a ZnO(100) slab (Pnma, no. 62) (thickness t = 19.8 Å) was studied in LDA, where its ionisation energy equals 6.1 eV. As measured, ZnO (P63mc) has an ionisation energy of 8 eV (approximate).

Within LDA, a Cu$_{8}$Se(100) slab (I4/mmm, no. 139) (thickness t = 11.7 Å) is found to have a calculated band gap of 0.0 eV.

ZnSiO$_{3}$ (Ibam, no. 72) was studied in vdW-DF3-opt1, where its calculated largest gap near E$_{F}$ equals 3.388 eV and its calculated gap between the highest occupied and lowest unoccupied levels equals 3.388 eV.

a L21 GaCu$_{2}$Sc(110) slab (thickness t = 10.8 Å) was studied in HSE06 (remark: doubtful: it includes the strain energy of another functional's geometry), where its surface energy per unit area equals 1.5 J m-2.

A neutral Hf$_{Sc}$ center in HfSc$_{2}$B$_{6}$ (P6/mmm, no. 191) (supercell of 27 atoms) was studied in HSE06, where its DOS near E$_{F}$ (about ±0.4 eV) equals 0.188 states/eV per atom.

A neutral Va$_{Sc}$ center (site 1 of 2) in In$_{3}$Sc$_{4}$N$_{7}$ (Immm, no. 71) (supercell of 28 atoms) was studied in HSE06, where its calculated largest gap near E$_{F}$ equals 2.844 eV and its calculated gap between the highest occupied and lowest unoccupied levels equals 0.000 eV.

A neutral Va$_{Cu}$ center in a sheet of CrCu$_{2}$S$_{4}$ (supercell of 28 atoms) was studied in r2SCAN, where its largest single-site spin moment (m$_{max}$) equals 0.151 μ_B.

A neutral Au-on-Ag antisite (next to 7 Ag, 2 Au and 2 Sn) in Au3Ag7Sn (P3m1) (33-atom cell) was studied in r2SCAN+SOC, where its DOS near E$_{F}$ (about ±0.4 eV) equals 0.282 states/eV per atom.

Within PBEsol, Sn$_{2}$Cd$_{2}$AgCu$_{3}$Se$_{8}$ (C2, no. 5) is found to have a mean nearest-neighbour (NN) distance of copper for a coordination number of 4 of 2.398 Å and a mean nearest-neighbour (NN) distance of silver for a coordination number of 4 of 2.579 Å.

Within HSE06, AgAlO2 (P63/mmc) is found to have a cell parameter a of 2.888 Å, a lattice constant c of 12.22 Å, a density of 6.279 g cm⁻³, an average nearest-neighbour interatomic distance of 1.966 Å and a minimum nearest-neighbour distance of 1.920 Å. Measurements on AgAlO2 (P63/mmc) find a = 2.896, c = 12.219 Å (2H, single crystal, X-ray diffraction).

A Zn$_{Cd}$ center in CdNiF$_{6}$ (R$\bar{3}$, no. 148) (substitution level 1/4) was studied in GW (G0W0@HSE06), where its calculated largest gap near E$_{F}$ equals 5.263 eV and its calculated gap between the highest occupied and lowest unoccupied levels equals 5.263 eV.

Within PBEsol+DMFT, an Al$_{2}$Ti$_{6}$C(111) slab (Fm$\bar{3}$m, no. 225) (thickness t = 9.4 Å) is found to have a largest paramagnetic-state d-shell local moment at long times of 0.350 μ_B, a max. d-shell μ$_{inst}$ of 1.646 μ_B and a quasiparticle mass enhancement factor m*/m$_{b}$ of 1.263.

Within r2SCAN+rVV10, Al$_{2}$CoTeO$_{8}$ (Cmmm, no. 65) is found to have a calculated largest gap near E$_{F}$ of 0.557 eV and a calculated gap between the highest occupied and lowest unoccupied levels of 0.557 eV.

Within PBEsol, an Au$_{3}$GeSb(010) slab (P$\bar{1}$, no. 2) (thickness t = 6.2 Å) is found to have a calculated band gap of 0.0 eV.

A neutral Va$_{Al}$ center (site 2 of 3) in AlGaAs$_{2}$ (P3m1, no. 156) (36-atom supercell, referenced to the pure elements) was studied in LDA (remark: doubtful: it includes the strain energy of another functional's geometry), where its formation energy equals 4.1 eV.

zinc-blende ZnSe (F$\bar{4}$3m, no. 216) was studied in HISS, where its calculated largest gap near E$_{F}$ equals 2.865 eV and its calculated gap between the highest occupied and lowest unoccupied levels equals 2.865 eV. Experiment gives it a band gap of 2.6 eV (300 K).

A neutral Va$_{S}$ center (site 3 of 6) in Zr$_{3}$HfS$_{6}$Se$_{2}$ (P1, no. 1) (24-atom supercell, referenced to the pure elements) was studied in r2SCAN+D3(BJ)-ATM (remark: doubtful: it includes the strain energy of another functional's geometry), where its formation energy equals 4.3 eV.

a RuAsSe(001) slab (P2$_{1}$/c, no. 14) (thickness t = 11.3 Å) was studied in HSE06, where its calculated band gap equals 0.0 eV.

SnRhIrHf (I$\bar{4}$m2, no. 119) was studied in OFR2 (remark: doubtful: the average over energy may be far from the value at the Fermi level itself, and can even change the other way), where its DOS near E$_{F}$ (about ±0.4 eV) equals 0.428 states/eV per atom.

Within HSE12, an Al$_{4}$Pd$_{3}$Mn(110) slab (P4/mmm, no. 123) (thickness t = 8.4 Å) is found to have a net spin moment of 0.5 Bohr magnetons per atom.

Within GAM, M-YTaO4 (C2/c) (remark: doubtful) is found to have a calculated largest gap near E$_{F}$ of 4.506 eV and a calculated gap between the highest occupied and lowest unoccupied levels of 4.506 eV. As measured, it has a band gap of 5.0 eV (transmittance).

Within HSE06, MoZnO$_{4}$ (P2/c, no. 13) is found to have a cell parameter a of 4.704 Å, a lattice constant b of 5.772 Å, a lattice constant c of 4.868 Å, a density of 5.662 g cm⁻³, an average nearest-neighbour interatomic distance of 1.841 Å and a mean nearest-neighbour (NN) distance of zinc for a coordination number of 6 of 2.135 Å. Experimentally, it has a = 4.698, b = 5.738, c = 4.896 Å (single crystal, 293 K, single-crystal X-ray diffraction, on the paper's own axes). Experimentally, MoZnO4 (P-1) has a density of 4.34 g/cm³.

Within r2SCAN-L, a Bi$_{2}$HgSn$_{2}$(100) slab (P$\bar{1}$, no. 2) (thickness t = 8.8 Å) (remark: doubtful) is found to have a DOS near E$_{F}$ (about ±0.2 eV) of 0.431 states/eV per atom.

Within BEEF-vdW, a Cu$_{2}$CaP$_{2}$(100) slab (P4/nmm, no. 129) (thickness t = 6.0 Å) is found to have a DOS near E$_{F}$ (about ±0.2 eV) of 0.493 states/eV per atom.

Fe$_{3}$V$_{2}$Ta (P4/mmm, no. 123) was studied in HSE06, where its calculated band gap equals 0.0 eV.

A neutral Ga$_{Sb}$ center (site 1 of 4) in Al$_{5}$GaSb$_{6}$ (Pmm2, no. 25) (supercell of 48 atoms) was studied in PBEsol, where its calculated largest gap near E$_{F}$ equals 0.722 eV and its calculated gap between the highest occupied and lowest unoccupied levels equals 0.000 eV.

The (001) surface of YCuS2 (P212121) (12.4 Å film) was studied in r2SCAN, where its average nearest-neighbour interatomic distance equals 2.368 Å, its slab thickness between the outermost nuclei equals 12.11 Å and its minimum nearest-neighbour distance equals 2.187 Å.

Within PBEsol, In$_{8}$Sr (I4/mmm, no. 139) is found to have a calculated band gap of 0.0 eV.

Within MACE-MPA-0 (machine-learned potential), CoLaBN (P4/nmm, no. 129) is found to have a bulk modulus B$_{0}$ of 144 GPa.

Within HISS, a Ni$_{5}$Pd(11$\bar{2}$0) slab (P$\bar{6}$m2, no. 187) (thickness t = 6.3 Å) is found to have a calculated band gap of 0.0 eV.

Within BEEF-vdW, a neutral Va$_{C}$ center (site 2 of 3) in Nb$_{4}$TaC$_{5}$ (R$\bar{3}$m, no. 166) (supercell of 40 atoms) is found to have a DOS near E$_{F}$ (about ±0.4 eV) of 0.380 states/eV per atom.

Ni$_{2}$Zr$_{2}$P$_{3}$ (P$\bar{1}$, no. 2) was studied in PBEsol, where its DOS near E$_{F}$ (about ±0.4 eV) equals 0.444 states/eV per atom.